Computed values

[PBE] TmMg3 in C2/m: bulk modulus K = 40 GPa
[HSE06] CsBCl₄ in P4₂/nmc, no. 137: calculated energy gap = 6.76 eV
[r²SCAN] wulfenite (PbMoO4) in I41/a, species: O2: ΔE for O₂ release = 5.51 eV per molecule, mass loss as O₂ in the first decomposition step = 8.7 %
[HSE06] Sr₂PtH₂ in I4/mmm, no. 139: calculated energy gap = 0.48 eV
[HSE06] cubic rubidium calcium fluoride: net spin moment = 0.00 μB per atom
[PBE] Li6TeO6 in R-3: net spin moment = 0.00 μB per atom
[r²SCAN] CaTcO₃ in Pnma, no. 62: net spin moment = 0.00 μB per atom
[r²SCAN+U] spinel cobalt(II) orthosilicate: net spin moment = 0.86 μB per atom
[r²SCAN+U+rVV10] MnNbBr6 in P-31m: density ρ = 4.41 g cm⁻³, signed distance to the hull of all other phases (positive above) = 48 meV atom⁻¹
[r²SCANh] cubic zinc telluride: calculated energy gap = 2.34 eV [measured: band gap = 2.26 eV (298 K)]
[r²SCAN+U+rVV10] Mn4NBr5 in I-4: highest magnetic moment on any atom = 3.90 Bohr magnetons, saturation magnetization = 0.00 T, FM stabilisation energy against the most favourable competing order = -85 meV per magnetic atom
[r²SCAN] NbRhIr₂ in P4/mmm, no. 123: E_f = -0.65 eV atom⁻¹
[r²SCAN] Li₄CuAl₃O₈ in R3̄m, no. 166: atomic volume = 8.1 A^3/atom
[derived from the RPA on formation and cohesion (on PBEsol's orbitals)] PtPb₄ in P4/nbm, no. 125: compound formation energy per lead atom in the random phase approximation = -0.18 eV
[r²SCAN] Mg₃AlN₃ in R3m, no. 160: E_f = -1.05 eV atom⁻¹
[PBE] HfGa₄ in I4/mmm, no. 139: E_f = -0.29 eV atom⁻¹
[the RPA on the volume (on PBEsol's orbitals)] ZnTiN2 in I-42d: RPA atomic volume = 12.14 A^3/atom
[r²SCAN+rVV10] NaZnP in P6₃/mmc, no. 194: E_f = -0.54 eV atom⁻¹
[r²SCAN] magnesium pyrovanadate (Mg₂V₂O₇) in C2/m, no. 12: atomic volume = 12.0 A^3/atom [measured: Mg2V2O7 (P-1): volume = 12.13 Å³/atom (diffraction)]
[r²SCAN] VFe in Cmmm, no. 65: density ρ = 7.29 g cm⁻³, signed distance to the hull of all other phases (positive above) = 79 meV atom⁻¹, atomisation energy per atom = 4.70 eV atom⁻¹, DOS at the Fermi level = 0.67 per eV per atom
[a test of r²SCAN's magnetic order (no splitting calculated)] double perovskite Sr₂ScReO₆: average altermagnetic splitting ⟨ΔE⟩ from HSE06 = 0.000 eV
[r²SCAN+U] FeTa₂MoO₈ in Imm2, no. 44: E_f = -2.63 eV atom⁻¹
[r²SCAN+U] LiFeF4 in Pnc2: maximum altermagnetic spin splitting = 0.22 eV, avg. altermagnetic splitting ΔE_avg = 0.033 eV, stabilization energy of the best altermagnetic state over the best non-altermagnetic state = 0.4 meV per magnetic atom
[r²SCAN+rVV10] Fe₃Nb₃SbTe₃ in R3m, no. 160: calculated energy gap = 0.51 eV